First-principles data

At the PET-OMAD-S (machine-learned potential) level, Cu3AuBr4 (I4/mmm) shows a ΔEf of -0.06 eV atom⁻¹.
At the rev-vdW-DF2 level, BaSrTi2O6 (P4/mmm, No. 123) (at 3 GPa) shows a CBM effective mass of 0.56 mₑ.
At the optB88-vdW level, HfTa3C4 (Pmmm, No. 47) shows an atomic volume of 11.4 A^3/atom.
According to PBEsol, TiTaSi2 (P-6m2, No. 187) has a ΔEf of -0.46 eV atom⁻¹.
According to r²SCAN, a freestanding sheet of TiSnTaS6 (remark: doubtful) has a vacuum work function of 5.72 eV.
According to SevenNet-0+D3(BJ) (machine-learned potential), Cs2CdTe2O6 (R-3m, No. 166) has a lowest zone-center optical phonon frequency (negative if imaginary) of 47.05 cm⁻¹.
At the PBEsol level, a freestanding sheet of HfZrSn2Te8 shows a vacuum work function of 5.00 eV.
According to PET-OMat-S (machine-learned potential), hcp Hf (P63/mmc, No. 194) has a lowest zone-center optical phonon frequency (negative if imaginary) of 73.18 cm⁻¹.
When La2CuO4 (I4/mmm) is measured, a = 3.79, c = 13.19 Å (K2NiF4 type, oxygen excess delta, non-superconducting). When La2CuO4 (Cmce) is measured, the density is 7.03 g/cm³ (single crystal, annealed in N2). At the PBEsol level, T′-La2CuO4 shows a lattice parameter along the a axis of 3.963 Å, a lattice constant c of 12.51 Å, a crystal density of 6.852 g/cm3 and a mean nearest-neighbour distance of 2.195 Å.
At the PBE level, chalcopyrite CuAlTe2 (+2.4% uniaxial strain along [110]) shows a ⟨ε⊥⟩ of -0.678 %.
At the MACE-MPA-0+D3(BJ) (machine-learned potential) level, CsBaClBr2 (P4/mmm, No. 123) shows a ΔEf of -2.32 eV atom⁻¹.
In the lab, Li2AuGe (F-43m) shows a volume of 14.68 Å³/atom (diffraction). According to r²SCAN, Li2AuGe (F-43m, No. 216) has an atomic volume of 14.7 A^3/atom.
At the PBEsol level, a sheet of InGaSe2 (+0.75% biaxial strain in its plane) (remark: doubtful) shows an IP of 5.85 eV.
According to LDA, Al2SeS (P-6m2, No. 187) has a lowest zone-center optical phonon frequency (negative if imaginary) of 29.07 cm⁻¹.
At the r2SCAN+D3(BJ) level, Zn2Cd3Sn3O8 (P4mm, No. 99) shows a density of states within about 0.4 eV of the Fermi energy of 0.172 states/eV per atom.
At the MACE-MPA-0 (machine-learned potential) level, SiGe7 (Pmm2) (+1.5% shear strain between [100] and [010]) shows an energy difference ΔE with respect to the unstrained lattice of 0.491 meV atom⁻¹ and a shear stress τ of 0.457 GPa.